MgSiO3 (space group R32), at 8 GPa; SCAN; volume 8.3 Å³ per atom; vs measured: MgSiO3 (Pbca) at ambient pressure: volume = 10.39 Å³/atom (diffraction)
orthorhombic HgZn₂Te₃ (space group Imm2); PBEsol; bulk modulus 47 GPa
rhombohedral ZnHfN₂ (space group R-3m); PBEsol; bulk modulus 213 GPa
orthorhombic Sc₂AlN₃ (space group Immm); SCAN0; calculated smallest direct gap 3.886 eV
tetragonal TiGeTe (space group P4/nmm); PBEsol; formation energy -0.65 eV per atom
triclinic InGaAlBAsN₃ (space group P1); r²SCAN; transverse speed of sound in a polycrystal 3.813 km/s; elastic Debye temperature 542.8 K
trigonal Pb₃HgS₂Te₂ (space group P3m1); PBEsol; volume 35.7 Å³ per atom
rhombohedral ordered ScSe₀.₅S₀.₅ (space group R3m); TPSS; density of states within about 0.2 eV of the Fermi level 0.210 states/eV per atom; mean Fermi velocity 2.791 10⁵ m/s
Hf3ZrTi2Au3Cu3 (space group Cmm2); PBEsol; lowest optical phonon at the zone centre (negative if imaginary) 51.91 cm⁻¹
monoclinic Pb₄O₂SBr₂ (space group C2/m); MACE-MPA-0 (machine-learned potential); volume 26.6 Å³ per atom
Zr4RuCu (space group Cmmm), -1% biaxial strain in the (100) plane; PBEsol (remark: without LO-TO splitting); highest zone-center phonon 233 cm⁻¹
monoclinic yttrium(III) selenide (space group C2/m), -1.5% isotropic strain within the (001) plane; r²SCAN; volume 28.4 Å³ per atom
hexagonal HfCu₂ (space group P6/mmm), +2.25% biaxial (0001) strain at constant perpendicular cell length; PET-OMat-S (machine-learned potential); energy relative to the unstrained cell 13.71 meV/atom; mean in-plane stress, positive in tension 6.095 GPa
orthorhombic HfAl₅ (space group Cmmm), uniaxial strain ∥ [001]: +1%; r²SCAN; density of states within about 0.2 eV of the Fermi level 0.528 states/eV per atom; energy relative to the unstrained cell 0.352 meV/atom; uniaxial stress, positive in tension 0.825 GPa
SrCuGe2 (space group R-3m); PBEsol; phonon-limited resistivity at 300 K 20.5 μΩ cm
trigonal ordered ReS₀.₇₅Se₁.₂₅ (space group P3m1); SCAN+rVV10; volume 20.0 Å³ per atom